Crystal & Symmetry & System & Functional & Remark & Result & expt. \\
\hline
BCT-ZnO & - & (001) biaxial strain, ε = +3% & DFT-PBEsol & without LO-TO splitting & highest zone-center phonon frequency 567 cm⁻¹ & ZnO (P63mc): highest zone-centre phonon 552 cm⁻¹ (the silent B1 mode, at 10 K, by inelastic neutron scattering, on a single crystal) \\
hexagonal ordered W0.75Mo0.25Te2 & P-6m2 & - & DFT (LDA) & doubtful & hole mass (harmonic mean over directions) 1.286 m_e & - \\
trigonal Re2CaBaH18 & P-3m1 & +3.6% strain along the [0001] axis, no transverse cell relaxation & PET-OMat-S (machine-learned potential) & - & energy relative to the unstrained cell 2.668 meV/atom; uniaxial stress, positive in tension 2.447 GPa & - \\
rhombohedral Cd2PI & R3m & (0001)-plane biaxial strain: +1.5%, cell clamped out of plane & DFT-PBEsol & - & lowest optical phonon at the zone centre (negative if imaginary) 34.22 cm⁻¹ & - \\
orthorhombic AlNaHg2As2 & Ibam & - & HSEsol & - & calculated band gap 0.00 eV & - \\
Ta4AlC3 & P63/mmc & - & rev-vdW-DF2 & - & density of states within about 0.4 eV of the Fermi level 0.296 states/eV per atom & - \\
monoclinic GaLiCl4 & C2/m & - & PBE+D3(BJ) & - & volume 21.1 Å³ per atom & - \\
α-NaMnO2 & C2/m & - & DFT-r2SCAN & not the ground state & largest spin moment on one atom 3.708 μB & ordered moment 2.92 μB (for Mn) \\
monoclinic InB2N2P & Cm & - & DFT-r2SCAN & doubtful & mean electron effective mass 0.80 electron masses & - \\
ZrSSe & - & free-standing 2D crystal, using the TiSSe cell parameters & DFT-HSE06 & - & calculated band gap 0.00 eV & - \\
monoclinic NiPd2RuSi4 & Pm & - & PET-OMat-S (machine-learned potential) & without LO-TO splitting & highest zone-center phonon frequency 427 cm⁻¹ & - \\
Hf3Sn3N8 & R-3m & - & DFT-PBEsol & - & lattice constant a 6.395 Å; lattice constant c 15.57 Å; density 9.066 g/cm³; mean distance to the nearest neighbour 2.114 Å; shortest distance from Hf to its first shell of neighbours 2.171 Å; longest distance from Hf to its first shell of neighbours 2.176 Å & - \\
wüstite (FeO) & - & (001) biaxial strain, ε = -0.5% & SevenNet-0 (machine-learned potential) & - & energy relative to the unstrained cell -0.150 meV/atom; mean in-plane stress, positive in tension 0.478 GPa & - \\
C15 NbCo2 & Fd-3m & -2% biaxial strain in the (001) plane & PET-MAD-S 1.6 (machine-learned potential) & - & energy relative to the unstrained cell 10.44 meV/atom; mean in-plane stress, positive in tension -6.890 GPa & - \\
HfPd & Cmcm & - & PET-OMAD-S (machine-learned potential) & without LO-TO splitting & highest zone-center phonon frequency 177 cm⁻¹ & - \\
tetragonal HfSiO4 & P-4m2 & - & DFT-PBE & - & calculated band gap 2.26 eV & HfSiO4 (amorphous): band gap 6.0 eV \\